Calculated properties

When Hg$_{3}$Zn$_{3}$Se$_{4}$Te$_{2}$ (Cm) (at a pressure of 1 GPa) is calculated with DFT-r2SCAN, the atomic volume is 27 Å3/atom.
We ran DFT-r2SCAN on ScTaO$_{4}$ (Cmmm) and found that its hole effective mass (harmonic mean over directions) is 2.079 mₑ.
We ran DFT-r2SCAN on MnPtO$_{4}$ (I4$_{1}$md) and found that its formation energy from the elements is -1.3 eV per atom.
When CuAg$_{3}$Si$_{2}$Se$_{6}$ (P1) (at a pressure of 0.5 GPa) is calculated with DFT-HSE06 (remark: without LO-TO splitting), the highest optical phonon frequency at Γ is 466 cm⁻¹.
When Tl$_{3}$Ga$_{3}$SSe$_{5}$ (Cm) is calculated with r2SCAN+D3(BJ), the atomic volume is 27 Å3/atom.
When Cd$_{5}$Cu (P4/mmm) is calculated with PET-MAD-S 1.6 (machine-learned potential), the formation energy from the elements is 0.0 eV per atom.
When Mg$_{3}$Zn$_{3}$S$_{2}$Se$_{4}$ (Cm) (uniaxial strain ε = -1% along [010]) is calculated with revPBE0, the calculated E$_{gap}$ is 3.7 eV.
When AgCuSb (F-43m) (-4.5% biaxial strain in the (001) plane, other dimensions held) is calculated with PET-OMAD-S (machine-learned potential), the strain energy is 53.28 meV per atom and the mean in-plane stress σ$_{∥}$ (positive = tensile) is -11.31 GPa.
When TaIrSi (F$\bar{4}$3m) is calculated with DFT-PBEsol, the formation energy from the elements is -0.7 eV per atom.
When TiNbRu3Al (Amm2) is calculated with optB88-vdW, the D(E) averaged from about 0.2 eV below to about 0.2 eV above E$_{F}$ is 0.213 states/eV per atom.
When Cd$_{2}$SiSeS$_{3}$ (P1) is calculated with DFT-r2SCAN (remark: doubtful), the hole effective mass (harmonic mean over directions) is 0.760 mₑ.
We ran DFT-HSE06 on ScKF$_{4}$ (P4/mmm) (at the lattice parameters of ScAgF$_{4}$) and found that its calculated E$_{gap}$ is 7.7 eV.
When HfScTa2Ga2 (Imma) is calculated with DFT-HSE06, the atomic volume is 19 Å3/atom.
When AgPdGa (P$\bar{6}$m2) is calculated with DFT-PBEsol, the elastic stiffness constant C$_{13}$ is 89.86 GPa, the elastic stiffness constant C$_{33}$ is 166.1 GPa, the elastic stiffness constant C$_{44}$ is 39.54 GPa, the directionally averaged bare plasma frequency is 7.418 eV, the Drude plasma frequency for light polarized in the basal plane is 8.097 eV and the c-axis Drude plasma frequency is 5.825 eV.
When Sc$_{2}$InGaN$_{4}$ (P2/m) is calculated with DFT-r2SCAN, the unit cell dimension a is 5.416 Å, the unit cell dimension b is 3.201 Å, the lattice parameter c is 5.538 Å, the density ρ is 6.072 g/cc, the mean NN distance is 2.223 Å and the cell angle beta (conventional cell) is 109.7 degrees.
When Rb$_{2}$ZnF$_{6}$ (Fm$\bar{3}$m) is calculated with PET-MAD-S 1.6 (machine-learned potential), the K$_{0}$ is 19 GPa.
When Ta$_{3}$W (P4/mmm) is calculated with DFT-r2SCAN, the K$_{0}$ is 230 GPa.
When Ge$_{4}$SF$_{6}$ (R3) (at a pressure of 1.5 GPa) is calculated with HSE06+D3(BJ), the calculated E$_{gap}$ is 3.9 eV.
We ran DFT-PBEsol on InGa$_{3}$AsSb$_{3}$ (Cm) and found that its atomic volume is 23 Å3/atom.
We ran BLYP on zinc-blende BP (F$\bar{4}$3m) (uniaxial strain ε = -2% along [110]) (remark: without LO-TO splitting) and found that its highest optical phonon frequency at Γ is 800 cm⁻¹. In the lab, unstrained BP (zinc blende, F-43m) shows a highest zone-centre phonon of 794 cm⁻¹ (300 K, Raman scattering).
When RhCo$_{5}$ (P4/mmm) is calculated with SevenNet-l3i5 (machine-learned potential), the formation energy from the elements is 0.0 eV per atom.
When Ca2AgAs (Fm-3m) is calculated with DFT (LDA), the calculated E$_{gap}$ is 0.0 eV.
When Sc$_{2}$Br$_{4}$ICl (Cm) is calculated with HSE06+D3, the frequency of the highest optical mode at Γ in the computed cell is 313.9 cm⁻¹ and the energy of mixing ΔE$_{mix}$ (reference states: ScBr$_{2}$I and ScBr$_{2}$Cl, both in space group C2/m) is 3.305 meV per atom.
When MgGa$_{2}$Se$_{3}$Te (P1) (uniaxial strain ε = +1.5% along [010]) is calculated with DFT-PBEsol, the strain energy is 0.574 meV per atom and the stress along the uniaxial loading direction (positive for tension) is 0.466 GPa.